Simulation summary

monoclinic Pt$_8$Zn$_4$Si$_3$Ge (space group Cm) / r2SCAN meta-GGA / density of states within about 0.4 eV of the Fermi level 0.294 states/eV per atom / energy of mixing from Pt2ZnSi and Pt2ZnGe in the P21/m structure 2.750 meV/atom
tetragonal Sc$_4$FeCo$_3$ (space group I4/mmm) / r2SCAN meta-GGA / density of states within about 0.2 eV of the Fermi level 0.386 states/eV per atom
tetragonal YPd$_9$In$_2$ (space group P4/mmm), Cu$_{\mathrm{Pd}}$ center (site 4 of 4), 1 in 18 / DFT (PBEsol) / density of states within about 0.4 eV of the Fermi level 0.615 states/eV per atom
monoclinic CdHgZn$_2$Se$_4$ (space group Pm) / DFT (PBEsol) (remark: doubtful: the gap is so narrow that the bands may be inverted) / hole mass (harmonic mean over directions) 0.078 m_e
Sc8C3Se3O (space group R-3m), neutral N interstitial, 30-atom cell / DFT-LDA / density of states within about 0.4 eV of the Fermi level 0.308 states/eV per atom
tetragonal InGa$_2$Al$_2$N$_5$(110) slab (space group I4mm), 4.3 Å film / r2SCAN+SOC (remark: doubtful: it includes the strain energy of another functional's geometry) / surface energy 1.00 J/m²
cotunnite HfO2 (space group Pnma) / r2SCAN meta-GGA / volume 9.8 Å³ per atom [expt.: HfO2 (P21/c): volume = 11.53 Å³/atom (diffraction)]
rhombohedral Zr$_4$NbN$_5$ (space group R-3m), H$_{\mathrm{i}}^{0}$ center, 30-atom cell / DFT (PBEsol) / density of states within about 0.4 eV of the Fermi level 0.319 states/eV per atom